tetragonal Pb$_3$ZrTi$_2$O$_9$ [P4mm, tetragonal], under biaxial strain of -1% in the (001) plane
functional: PBEsol
calculated smallest valence-to-conduction band gap at the same k-point: 2.173 eV

auricupride (AuCu$_3$), +3% strain applied along the [001] axis
functional: LDA
volume: 12.4 Å^3/atom
experiment: unstrained AuCu3 (Pm-3m): volume = 13.08 Å³/atom (diffraction)

monoclinic Ir$_2$Pt$_2$GeSi$_3$ [Pm, monoclinic], (001) biaxial strain, ε$_∥$ = +2%, ε$_⊥$ = 0
functional: r2SCAN
electronic DOS in a window of about ±0.2 eV centered on the Fermi energy: 0.141 states/eV per atom
strain energy E$_s$: 16.29 meV atom⁻¹
half-trace of the in-plane stress tensor (compression negative): 8.340 GPa

monoclinic CdMnTe$_2$ [Cm, monoclinic], -1.5% strain applied along the [100] axis
functional: HSE06
largest atomic spin magnetic moment: 4.420 Bohr magnetons

wurtzite mercury selenide [P6$_3$mc, hexagonal], in the unit cell of CdSe
functional: PBE
remark: doubtful
G$_{Hill}$: 11.27 GPa
Hill Young's modulus E$_H$: 31.45 GPa
C11: 65.63 GPa
C12: 47.47 GPa
C13: 36.29 GPa
C33: 78.07 GPa
experiment: unstrained HgSe (F-43m): shear modulus = 14.8 GPa (isotropic average of measured elastic constants)

cubic double perovskite BYNO, under biaxial strain of +1% in the (111) plane
functional: rev-vdW-DF2
remark: doubtful: the result may have an error that comes from the set-up or the analysis
electron effective mass: 0.66 m_0

MgGeN2 [P21/c], -1% biaxial strain in the (010) plane
functional: revTPSS
electron effective mass: 0.24 m_0

rhombohedral IrCo$_3$GeSi$_3$ [R3, rhombohedral]
functional: SevenNet-0 (machine-learned potential)
heat of formation: -0.51 eV atom⁻¹

Sn2O3 [P21/c]
functional: PBE
electron effective mass: 0.97 m_0

rhombohedral Al$_2$PAs [R3m, rhombohedral]
functional: PBE
C13: 37.30 GPa
C33: 149.4 GPa
C44: 38.27 GPa
Poisson's ratio ν$_H$ in the Hill approximation: 0.257
estimated Vickers hardness (empirical correlation): 6.545 GPa
longitudinal sound velocity v$_l$ (polycrystalline): 6.649 km/s

monoclinic SnSSe [C2/m, monoclinic]
functional: PBE+D3(BJ)
volume: 24.1 Å^3/atom

face-centered cubic rubidium
functional: PBEsol
volume: 86.7 Å^3/atom
experiment: Rb (Im-3m): volume = 88.70 Å³/atom (90 K, diffraction)

monoclinic Os$_2$P$_2$NCl [Pc, monoclinic], uniaxial ε_[010] = -2.25%, ε$_⊥$ = 0
functional: LDA
mean NN distance: 2.078 Å
shortest center-to-vertex distance in the Cl coordination polyhedron: 2.244 Å
maximum distance from Cl to its first-shell neighbors: 2.316 Å

GeBi2Sb2Te7 [P-3m1], -3% uniaxial strain along [11-20]
functional: LDA
strain energy E$_s$: 5.636 meV atom⁻¹
uniaxial tensile stress (negative in compression): -1.967 GPa

tetragonal Li$_2$SrGeS$_4$ [I-42m, tetragonal], under biaxial strain of +1.6% in the (001) plane
functional: GLLB-SC
harmonic average of the effective mass of holes over crystal directions: 0.815 m_0

orthorhombic Hf$_2$NiCu [Amm2, orthorhombic], under biaxial strain of -0.5% in the (001) plane
functional: SevenNet-0 (machine-learned potential)
volume: 16.7 Å^3/atom